Computed values

Within SevenNet-l3i5 (machine-learned potential), orthorhombic Na2CuAs (space group Cmcm) (+2% uniaxial strain along [001]) is found to have a cell volume per atom of 22 Å³/atom. Within DFT (PBEsol), cubic WMo2Mn (space group F-43m) is found to have a cell volume per atom of 14 Å³/atom. delafossite PdCoO2 (space group R-3m) was studied in SevenNet-l3i5 (machine-learned potential), where its cell volume per atom equals 12 Å³/atom. Within r2SCAN meta-GGA, orthorhombic V5Ni (space group Cmmm) (at 1.5 GPa) is found to have a cell volume per atom of 13 Å³/atom. rhombohedral ordered In0.5Ga0.5P0.75As0.25 (space group R3m) was studied in TM, where its cell volume per atom equals 23 Å³/atom. rhombohedral Ti2AlC (space group R-3m) (-0.5% biaxial strain in the (11-20) plane) was studied in r2SCAN meta-GGA, where its cell volume per atom equals 14 Å³/atom. WMoPtNi (space group Pmmm) was studied in SCAN, where its cell volume per atom equals 14 Å³/atom. Within r2SCAN meta-GGA, orthorhombic KRbZnSnTe4 (space group I222) is found to have a cell volume per atom of 35 Å³/atom. Within PET-MAD-S 1.6 (machine-learned potential), hexagonal LaAuAs (space group P6_3/mmc) is found to have a cell volume per atom of 24 Å³/atom. trigonal ordered MgSe0.125Te0.875 (space group P3m1) was studied in DFT (PBEsol), where its cell volume per atom equals 32 Å³/atom. Within r2SCAN meta-GGA, trigonal VTiSiC3 (space group P3m1) is found to have a cell volume per atom of 12 Å³/atom. beta-Li3Sb was studied in DFT (PBEsol), where its cell volume per atom equals 17 Å³/atom. Experiment gives it a volume of 17.64 Å³/atom (diffraction). Sc2Au2CuZnAl2 (space group P-4m2) was studied in r2SCAN meta-GGA, where its cell volume per atom equals 16 Å³/atom. tetragonal ZnSe (space group P4_2/mnm) was studied in r2SCAN meta-GGA, where its cell volume per atom equals 24 Å³/atom. Measurements on ZnSe (F-43m) find a volume of 22.55 Å³/atom (diffraction). Within r2SCAN meta-GGA, Nb4AsP3 (space group Pmm2) is found to have a cell volume per atom of 16 Å³/atom. Within PET-OMat-S (machine-learned potential), stannite Cu2ZnSiTe4 (space group I-42m) is found to have a cell volume per atom of 27 Å³/atom.